Eu4OCl6 (P63mc): theory against experiment

Lattice constant c. Measurements give 7.156 Å (X-ray diffraction) and 7.161 Å (diffraction). Calculations give 7.262 Å with PBE+U.

Volume. Measurements give 25.15 Å³/atom (diffraction). Calculations give 24.27 Å³/atom with r²SCAN+rVV10 and 26.11 Å³/atom with PBE+U.

Lattice constant a. Experiment gives 9.446 Å (diffraction). Calculations give 9.556 Å with PBE+U.